DFT results

PET-MAD-S 1.6 (machine-learned potential) gives PbGe in F4̄3m (lattice parameters set to SnGe values) (remark: without LO-TO splitting) a top zone-centre optical mode of 218 cm⁻¹.

GLLB-SC gives Sn₂Ge₂SeTe₃ in Cm (-1.5% axial strain in the [001] direction) (remark: doubtful) an electron effective mass m* of 0.29 mₑ.

Measurements on unstrained NiSi (B31 (MnP type), Pnma) find a density of 5.86 g/cm³. DFT-PBEsol gives B20 NiSi in P2₁3 (+3.6% axial strain in the [111] direction) a unit-cell parameter a of 4.489 Å, a mass per unit volume of 6.380 g/cm3, a mean nearest-neighbour (NN) spacing of 2.349 Å, a distance from silicon to the closest atom in its first coordination shell of 2.335 Å, a distance from Si to its farthest first-shell neighbor of 2.456 Å and an average lateral strain of -1.142 %.

PET-MAD-S 1.6 (machine-learned potential) gives Zr3CN in R-3 an isotropic shear modulus μ (Hill approximation) of 104.5 GPa, a modulus of elasticity (Hill average) of 259.3 GPa, an elastic constant C11 of 303.0 GPa, an elastic constant C12 of 92.37 GPa, an elastic constant C13 of 99.25 GPa and an elastic constant C33 of 311.7 GPa.

HSE03 gives Ti₂Si₃C₅ in P3m1 (+0.8% axial strain in the [11̄00] direction) a calculated min. direct gap of 1.649 eV.

DFT-PBE gives TiRuIrAl in P4mm (remark: without LO-TO splitting) a top zone-centre optical mode of 401 cm⁻¹.

hybrid DFT (HSE06) predicts that a sheet of WHfSTe₃ has a calculated bandgap energy of 0.00 eV.

DFT-PBEsol gives Fe₂PtPd in Cmmm a density of states within about 0.2 eV of the Fermi energy of 0.643 states/eV per atom, a mean carrier speed at the Fermi energy of 4.407 10⁵ m/s, a spin polarization P close to the Fermi level of -44.71 % and a largest atomic spin magnetic moment of 2.844 Bohr magnetons.

hybrid DFT (HSE06) predicts that Ge2Al2O5 in P-3m1 (on the lattice of Ge2Ga2O5) has a calculated min. direct gap of 1.624 eV.

GW (G₀W₀@PBE) predicts that CsPbI2Br in P4/mmm (at 4 GPa) has a calculated bandgap energy of 1.16 eV.

MS2 gives TiTaVSi₆ in P2 (+2% equibiaxial strain in (100)) a density of states within about 0.2 eV of the Fermi energy of 0.305 states/eV per atom.

LAK gives Li4BaSe2I2 in P4/mmm (remark: doubtful: it includes the strain energy of another functional's geometry) an E_form of -1.54 eV per atom.

As measured, LaRu2Ge2 (I4/mmm) has a = 4.314, c = 10.129 Å (polycrystal, X-ray diffraction). DFT-PBEsol predicts that LaRu2Ge2 in I4/mmm has a mass per unit volume of 8.821 g/cm3, a mean nearest-neighbour (NN) spacing of 2.602 Å, a unit-cell parameter a of 4.268 Å, a unit-cell edge length c of 10.05 Å and an average Ru-site bond length (4 nearest neighbors) of 2.429 Å.

DFT-PBEsol gives hexagonal InGaO3 in P63/mmc (+1.5% uniaxial strain along [0001]) an elastic strain energy of 1.359 meV/atom and a σ_uniaxial (tensile > 0) of 2.951 GPa.

Experimentally, Ba2ZnWO6 (Fm-3m) has a = 8.118 Å (diffraction). DFT-PBEsol predicts that cubic double perovskite Ba₂ZnWO₆ has a mass per unit volume of 7.702 g/cm3, a mean nearest-neighbour (NN) spacing of 2.140 Å, a unit-cell parameter a of 8.116 Å and an average W-site bond length (6 nearest neighbors) of 1.933 Å.

DFT-PBEsol gives a sheet of AlInSeTe₂ a mean nearest-neighbour (NN) spacing of 2.768 Å, a geometric thickness (center to center of the outermost atoms) of 6.560 Å, a unit-cell parameter a of 3.954 Å and an average Al-site bond length (6 nearest neighbors) of 2.749 Å.